Computed values

1. double perovskite Ba2NiMoO6: Boltzmann equation in the hybrid HSE06 coherence fraction κ_C/κ_L at 300 K (HSE06, BTE) 5.05 %, mean relative phonon linewidth at 300 K (BTE, HSE06) 1.64 %
2. alpha-EuB2O4: Boltzmann equation in the hybrid HSE06 coherence fraction κ_C/κ_L at 300 K (HSE06, BTE) 5.98 %, mean relative phonon linewidth at 300 K (HSE06) 4.7 %
3. Sr3Ge2B6O16 (P-1): Boltzmann equation in the hybrid HSE06 coherence fraction κ_C/κ_L at 300 K (HSE06, BTE) 11.96 %, max-to-min anisotropy ratio of the phonon thermal conductivity at 300 K from HSE06 BTE calculations 2.06, HSE06-BTE phonon thermal conductivity at 300 K, minimised over all directions 1.89 W/(m·K), mean relative phonon linewidth at 300 K (BTE, HSE06) 1.76 %, average lattice thermal conductivity at 300 K (HSE06) 3.06 W/(m·K)
4. hexagonal elpasolite Cs2NaCrF6: Boltzmann equation in the hybrid HSE06 coherence fraction κ_C/κ_L at 300 K (HSE06, BTE) 21.81 %, mean relative phonon linewidth at 300 K (BTE, HSE06) 5.13 %
5. trigonal YOF: Boltzmann equation in the hybrid HSE06 coherence fraction κ_C/κ_L at 300 K (HSE06, BTE) 6.00 %, max-to-min anisotropy ratio of the phonon thermal conductivity at 300 K from HSE06 BTE calculations 1.53, HSE06-BTE phonon thermal conductivity at 300 K, minimised over all directions 4.61 W/(m·K), mean relative phonon linewidth at 300 K (BTE, HSE06) 3.10 %, average lattice thermal conductivity at 300 K (HSE06) 6.23 W/(m·K)
6. CuZn2InSe4 (I-42m): Boltzmann equation in the hybrid HSE06 coherence fraction κ_C/κ_L at 300 K (HSE06, BTE) 1.88 %, max-to-min anisotropy ratio of the phonon thermal conductivity at 300 K from HSE06 BTE calculations 1.04, HSE06-BTE phonon thermal conductivity at 300 K, minimised over all directions 7.77 W/(m·K), mean relative phonon linewidth at 300 K (HSE06) 1.7 %, HSE06-BTE ⟨κ_l⟩ at 300 K 7.87 W/(m·K)
7. CrVMoO7 (P-1): Boltzmann equation in the hybrid HSE06 coherence fraction κ_C/κ_L at 300 K (HSE06, BTE) 11.33 %, mean relative phonon linewidth at 300 K (BTE, HSE06) 2.13 %
8. NaScSnO4 (Pmc21): Boltzmann equation in the hybrid HSE06 coherence fraction κ_C/κ_L at 300 K (HSE06, BTE) 7.92 %, κ_lat anisotropy (most conductive over least conductive direction) at T = 300 K in HSE06 3.33, phonon thermal conductivity κ_ph at 300 K in the direction of poorest heat conduction, calculated with HSE06 3.59 W/(m·K), mean relative phonon linewidth at 300 K (HSE06) 1.8 %, HSE06-BTE ⟨κ_l⟩ at 300 K 6.51 W/(m·K)
9. Ga4SnO8 (C2/m): Boltzmann equation in the hybrid HSE06 coherence fraction κ_C/κ_L at 300 K (HSE06, BTE) 2.73 %, max-to-min anisotropy ratio of the phonon thermal conductivity at 300 K from HSE06 BTE calculations 2.35, HSE06-BTE phonon thermal conductivity at 300 K, minimised over all directions 8.25 W/(m·K), mean relative phonon linewidth at 300 K (BTE, HSE06) 1.42 %, average lattice thermal conductivity at 300 K (HSE06) 13.1 W/(m·K)
10. ZnBe2Te3 (Cc): Boltzmann equation in the hybrid HSE06 coherence fraction κ_C/κ_L at 300 K (HSE06, BTE) 1.00 %, max-to-min anisotropy ratio of the phonon thermal conductivity at 300 K from HSE06 BTE calculations 1.13, HSE06-BTE phonon thermal conductivity at 300 K, minimised over all directions 16.85 W/(m·K), mean relative phonon linewidth at 300 K (BTE, HSE06) 0.50 %, average lattice thermal conductivity at 300 K (HSE06) 18.1 W/(m·K)
11. Sr2NdTaO6 (P21/c): Boltzmann equation in the hybrid HSE06 coherence fraction κ_C/κ_L at 300 K (HSE06, BTE) 22.65 %, max-to-min anisotropy ratio of the phonon thermal conductivity at 300 K from HSE06 BTE calculations 1.19, HSE06-BTE phonon thermal conductivity at 300 K, minimised over all directions 2.11 W/(m·K), mean relative phonon linewidth at 300 K (BTE, HSE06) 4.08 %, average lattice thermal conductivity at 300 K (HSE06) 2.27 W/(m·K)
12. BaMg2Si2O7 (C2/c): Boltzmann equation in the hybrid HSE06 coherence fraction κ_C/κ_L at 300 K (HSE06, BTE) 43.04 %, mean relative phonon linewidth at 300 K (HSE06) 3.4 %
13. CaY2Te4 (P2/m): Boltzmann equation in the hybrid HSE06 coherence fraction κ_C/κ_L at 300 K (HSE06, BTE) 3.12 %, max-to-min anisotropy ratio of the phonon thermal conductivity at 300 K from HSE06 BTE calculations 2.15, HSE06-BTE phonon thermal conductivity at 300 K, minimised over all directions 1.83 W/(m·K), mean relative phonon linewidth at 300 K (BTE, HSE06) 1.38 %, average lattice thermal conductivity at 300 K (HSE06) 3.1 W/(m·K)
14. InV3O8 (P1): Boltzmann equation in the hybrid HSE06 coherence fraction κ_C/κ_L at 300 K (HSE06, BTE) 12.05 %, mean relative phonon linewidth at 300 K (BTE, HSE06) 2.81 %
15. CdSb-type ZnAs: Boltzmann equation in the hybrid HSE06 coherence fraction κ_C/κ_L at 300 K (HSE06, BTE) 6.00 %, max-to-min anisotropy ratio of the phonon thermal conductivity at 300 K from HSE06 BTE calculations 1.21, HSE06-BTE phonon thermal conductivity at 300 K, minimised over all directions 2.86 W/(m·K), mean relative phonon linewidth at 300 K (BTE, HSE06) 3.60 %, average lattice thermal conductivity at 300 K (HSE06) 3.2 W/(m·K); vs measured: thermal conductivity 2 W/(m K) (295 K, total conductivity measured at 2-400 K)
16. Cd2Si2AsP3 (C2): Boltzmann equation in the hybrid HSE06 coherence fraction κ_C/κ_L at 300 K (HSE06, BTE) 0.64 %, max-to-min anisotropy ratio of the phonon thermal conductivity at 300 K from HSE06 BTE calculations 1.09, HSE06-BTE phonon thermal conductivity at 300 K, minimised over all directions 10.36 W/(m·K), mean relative phonon linewidth at 300 K (BTE, HSE06) 0.90 %, average lattice thermal conductivity at 300 K (HSE06) 10.76 W/(m·K)